Computed values

compound	symmetry	theory	cell volume per atom [Å3/atom]	measured
tetragonal YPt6Ga	P4/mmm	r2SCAN meta-GGA	16.1	-
monoclinic Ba2AcPuO6	P2_1/c	r2SCAN meta-GGA	18.0	-
hexagonal NaPt2S3	P6_3mc	r2SCAN meta-GGA	20.6	-
Pd2Ag2Au7	Immm	r2SCAN meta-GGA	17.9	-
orthorhombic Y11Rh4Zn9	Cmmm	r2SCAN meta-GGA	21.5	-
trigonal Tm2GeAt2	P-3m1	r2SCAN+rVV10	32.6	-
CsTbSiS4	P212121	r2SCAN+rVV10	26.4	volume 26.80 Å³/atom (diffraction)
tetragonal Pd7InBi2	I4/mmm	r2SCAN meta-GGA	18.8	-
triclinic C15H9ClN4O	P-1	r2SCAN+rVV10	10.8	-
hexagonal Cs2AgAuTe2	P-6m2	r2SCAN+rVV10	36.1	-
orthorhombic BaCdScF7	Cmcm	r2SCAN meta-GGA	13.8	-
trigonal Gd2Pd3PtSn2	P3m1	r2SCAN meta-GGA	20.5	-
trigonal Ac6MgGe2S14	P3	r2SCAN+rVV10	25.4	-
CsMnCl3·2H2O	Pcca	r2SCAN+U	17.3	volume 17.04 Å³/atom (293 K, diffraction)
KSr2Cr2F11	I4/mmm	r2SCAN+U	15.1	-
tetragonal ZrFePt6	P4/mmm	r2SCAN meta-GGA	15.5	-